Calculated properties

BaCaN₂Sb₂ (P4̄m2) by PBEsol (remark: doubtful: two programs disagree under PBEsol) => ħω_p,c 1.637 eV, ρλ along the c-axis 81.20 10⁻¹⁶ Ω m²
GeS₄Si (I4̄) by HSE06 => calculated E_gap 3.62 eV
Ni₄S₃Te (Pm), fixed Be₄TeS₃ cell by rVV10 => electronic DOS in a window of about ±0.2 eV centered on the Fermi energy 0.822 states/eV per atom
C₃NbTa₄W (P3m1) by r2SCAN => V/N 13.6 Å³/atom
Zn6SeSTe4 (I222) by r2SCAN => frequency of the lowest Γ-point optical mode (negative values denote imaginary frequencies) 51.61 cm⁻¹
NaO₂Y (R3̄m), fixed YCuO₂ cell by r2SCAN+D3(BJ)-ATM => frequency of the lowest Γ-point optical mode (negative values denote imaginary frequencies) -197.2 cm⁻¹, mean clamped-ion dielectric constant 3.515, static refractive index n(0) averaged over directions 1.875, refractive index difference ne − no -0.275
KNa2POS3 (Cm), +1.5% biaxial strain in the (001) plane by PBEsol (remark: without LO-TO splitting) => highest optical phonon frequency at Γ 999 cm⁻¹
CaCu₂Pt (R3m), fixed CaNiCu₂ cell by HSE06 (remark: without LO-TO splitting) => highest optical phonon frequency at Γ 269 cm⁻¹
Ag₇Pd (Fm3̄m) by r2SCAN => λ 0.090, 300 K electron mean free path 66.18 nm
Cd₂NbO₆Y (R3) by PBEsol (remark: without LO-TO splitting) => highest optical phonon frequency at Γ 739 cm⁻¹
In₅P₄Sb (Cm), uniaxial strain ∥ [100]: +2% by PET-OMAD-S+D3(BJ) (machine-learned potential) => frequency of the lowest Γ-point optical mode (negative values denote imaginary frequencies) 40.64 cm⁻¹
Cd₄S₃Te (P4̄m2) by PET-OMat-S (machine-learned potential) => formation energy -0.58 eV/atom
inverse Heusler Mn₂RuSn (F4̄3m), -0.5% (111) biaxial strain by PBEsol+DMFT => calculated E_gap 0.00 eV
MgNaO₂Rb (C2/c), under 20 GPa by MACE-MPA-0 (machine-learned potential) => V/N 13.1 Å³/atom
Ag₃As₁₁ (Cm), +2% (001) biaxial strain by r2SCAN => V/N 25.6 Å³/atom
AlF₆NaSr (P312) by PET-MAD-S 1.6 (machine-learned potential) => V/N 14.0 Å³/atom; vs measured: AlF6NaSr (Pna21): volume 12.72 Å³/atom (diffraction)